SnSiTe₃ (P-1, No. 2); r²SCAN; lattice parameter a 4.126 Å; b lattice parameter 8.000 Å; cell length c 10.97 Å
MgCd₂Se₃ (Imm2, No. 44); r²SCAN; lattice parameter a 4.299 Å; b lattice parameter 12.87 Å; cell length c 6.059 Å
MgCd4SeTe4 (Cm), Sb substituting for Te (site 4 of 4), 25% Sb; r²SCAN; lattice parameter a 15.29 Å; b lattice parameter 4.405 Å; cell length c 11.31 Å; average nearest-neighbor distance at the 4-coordinate dopant site 2.830 Å; change in average atomic volume -0.480 %
PtPdSn₄ (P4/mmm, No. 123); r²SCAN; lattice parameter a 4.578 Å; cell length c 6.503 Å
K₂P₃ (Fmmm, No. 69); HSE; lattice parameter a 8.665 Å; b lattice parameter 9.394 Å; cell length c 14.38 Å; vs lab value: a = 8.551, b = 9.29, c = 14.148 Å (single crystal, 100 K, single-crystal X-ray diffraction, on the paper's own axes)
FrRb₄H₅ (Immm, No. 71); HSE; lattice parameter a 4.322 Å; b lattice parameter 6.166 Å; cell length c 21.69 Å; ρ 3.275 g cm⁻³; mean nearest-neighbor separation 3.002 Å; minimum interatomic distance 2.967 Å
Ag5Se4 (I4/m); GGA-PBEsol; lattice parameter a 10.08 Å; cell length c 4.281 Å
Rb2ReFCl5 (I4mm); HSE; lattice parameter a 7.164 Å; cell length c 10.03 Å
Ca2RuAgO6 (R3); r²SCAN; lattice parameter a 5.605 Å; cell length c 13.82 Å
Ba₂Ag₃In₄Ga (C222, No. 21), point defect Mg_In (site 3 of 3), 1/12 substitution; r²SCAN; lattice parameter a 6.822 Å; b lattice parameter 6.763 Å; cell length c 11.59 Å; average nearest-neighbor distance at the 5-coordinate dopant site 2.789 Å; change in average atomic volume -0.070 %
BaMg₂As₂O₈ (R-3, No. 148), point defect Mo_As, 1/8 substitution; r²SCAN; lattice parameter a 5.032 Å; cell length c 23.27 Å; average nearest-neighbor distance at the 4-coordinate dopant site 1.834 Å; change in average atomic volume 0.531 %
YRu₆As₄ (P-6m2, No. 187), point defect Ge_As (9-fold site), 1/12 substitution; r²SCAN; lattice parameter a 7.131 Å; cell length c 3.827 Å; average nearest-neighbor distance at the 9-coordinate dopant site 2.526 Å; change in average atomic volume 0.049 %
VSnS2Se2 (Cm), Sb substituting for Se (next to 1 Sn and 2 V), 1 in 12; r2SCAN+D3(BJ); lattice parameter a 13.19 Å; b lattice parameter 3.637 Å; cell length c 6.487 Å; average nearest-neighbor distance at the 3-coordinate dopant site 2.775 Å; change in average atomic volume 1.151 %
FeIr₄Co₃ (C2/m, No. 12), point defect Ru_Ir, 1/16 substitution; r²SCAN (remark: doubtful); lattice parameter a 5.340 Å; b lattice parameter 5.342 Å; average nearest-neighbor distance at the 12-coordinate dopant site 2.631 Å
lithium hexafluoroplumbate (R3, No. 146), point defect Mg_Li (site 1 of 2), 1/8 substitution; r²SCAN; lattice parameter a 5.314 Å; cell length c 13.86 Å; average nearest-neighbor distance at the 6-coordinate dopant site 1.991 Å; change in average atomic volume 1.727 %
EuFe₂Si₂ (I4/mmm, No. 139), point defect Cr_Fe, 1/10 substitution; GGA-PBEsol; lattice parameter a 3.938 Å; cell length c 9.800 Å; average nearest-neighbor distance at the 4-coordinate dopant site 2.340 Å; change in average atomic volume 0.975 %
TcPdO₄ (P2₁/c, No. 14); r²SCAN; lattice parameter a 5.565 Å; b lattice parameter 4.545 Å; cell length c 5.604 Å; ρ 6.811 g cm⁻³; mean nearest-neighbor separation 1.919 Å; ∠(a, c) of the conventional cell 112.6 deg
HgTe (F-43m), P substituting for Te, 1 in 16; r²SCAN; lattice parameter a 6.525 Å; average nearest-neighbor distance at the 4-coordinate dopant site 2.485 Å; change in average atomic volume -2.480 %
NiAs-type aluminum arsenide (P6₃/mmc, No. 194), point defect B_Al, 1/18 substitution; r²SCAN; lattice parameter a 3.756 Å; cell length c 5.941 Å; average nearest-neighbor distance at the 6-coordinate dopant site 2.473 Å; change in average atomic volume 0.537 %
CrCuAl2 (P4/mmm), Ni substituting for Cr, 1 in 8; GGA-PBEsol; lattice parameter a 3.996 Å; cell length c 3.203 Å; average nearest-neighbor distance at the 12-coordinate dopant site 2.639 Å; change in average atomic volume -0.189 %
Pt₈Au (I4/mmm, No. 139), point defect Ga_Pt (next to 1 Au and 11 Pt), 1/24 substitution; r²SCAN; lattice parameter a 8.378 Å; cell length c 3.968 Å; average nearest-neighbor distance at the 12-coordinate dopant site 2.762 Å; change in average atomic volume -0.299 %
chalcopyrite silver gallium sulfide (I-42d, No. 122); HSE; lattice parameter a 5.771 Å; cell length c 10.46 Å; vs lab value: a = 5.757 Å
Y₆AsSe₅ (C2/m, No. 12); r²SCAN; lattice parameter a 7.066 Å; b lattice parameter 12.26 Å; cell length c 7.087 Å
Cd4Se3Te (Amm2); r²SCAN; lattice parameter a 4.419 Å; b lattice parameter 8.832 Å; cell length c 12.46 Å